1. AcOF (R-3m): r2SCAN+D4 volume 18 Å3/atom
2. MoAlSi (P3212): DFT-r2SCAN volume 14 Å3/atom
3. SbTe3 (C2): r2SCAN+rVV10 volume 33 Å3/atom
4. Rh2S3 (R-3c): DFT-r2SCAN volume 16 Å3/atom [observed: Rh2S3 (Pbcn): volume = 15.54 Å³/atom (diffraction)]
5. Ba3Tb8CdPd4O20 (P4/n): DFT-r2SCAN volume 14 Å3/atom
6. CaMgPd6 (P4/mmm): DFT-r2SCAN volume 16 Å3/atom
7. Pd2Pt7Te8 (R3m): r2SCAN+rVV10 volume 22 Å3/atom
8. CuPO4 (C2/c): r2SCAN+rVV10 volume 12 Å3/atom
9. Ti3Ta2Al3 (P63/mcm): DFT-r2SCAN volume 17 Å3/atom
10. ThCr2Si2 (I4/mmm): DFT-PBE volume 17 Å3/atom
11. Li8HgCd3Cl16 (P2/m): r2SCAN+rVV10 volume 21 Å3/atom
12. AsTe3 (C2/m), no spin: r2SCAN+rVV10 volume 30 Å3/atom
13. AlAsO4 (P3121): DFT-r2SCAN volume 14 Å3/atom [observed: volume = 13.61 Å³/atom (173 K, diffraction)]
14. NdPt2Ge2 (P4/nmm): DFT-r2SCAN volume 19 Å3/atom
15. C15 ScNi2: DFT-r2SCAN volume 13 Å3/atom [observed: volume = 13.72 Å³/atom (diffraction)]
16. β-Zn2P2O7: r2SCAN+rVV10 volume 11 Å3/atom [observed: Zn2P2O7 (C2/c): volume = 11.02 Å³/atom (350 K, diffraction)]
17. SrCaPdO3 (Imm2): r2SCAN+rVV10 volume 14 Å3/atom
18. PaRu3C (Pm-3m): DFT-r2SCAN volume 14 Å3/atom
19. Li3Ba4AlP2 (R3m): BEEF-vdW volume 32 Å3/atom
20. Ra5Cl2F8 (R3m): DFT-r2SCAN volume 22 Å3/atom
21. Rb2PtH6 (P-3m1): DFT-r2SCAN volume 16 Å3/atom
22. tetragonal double perovskite Ba2YTaO6: DFT-r2SCAN volume 15 Å3/atom
23. TaW6Mo2As (P4/nmm): DFT-r2SCAN volume 16 Å3/atom
24. Pb7BeI16 (Cm): rev-vdW-DF2 volume 42 Å3/atom
25. CsZr2Te3 (P-6m2): DFT-r2SCAN volume 31 Å3/atom
26. Cs2Pt3Tl5 (P6/mmm): DFT-r2SCAN volume 42 Å3/atom
27. Na16W5Mo3O32 (P-43m): BEEF-vdW volume 14 Å3/atom
28. EuZnAsF (P4/nmm): DFT-r2SCAN volume 19 Å3/atom
29. zircon-type ScAsO4 (I41/amd): DFT-r2SCAN volume 12 Å3/atom
30. GdBrCl (P63mc): r2SCAN+rVV10 volume 28 Å3/atom
31. CaHPO4 (P21): DFT-PBEsol volume 11 Å3/atom [observed: CaHPO4 (P1): volume = 11.05 Å³/atom (diffraction)]
32. AgCuO2 (P63/mmc), no spin: DFT-r2SCAN volume 12 Å3/atom [observed: AgCuO2 (R-3m): volume = 12.39 Å³/atom (diffraction)]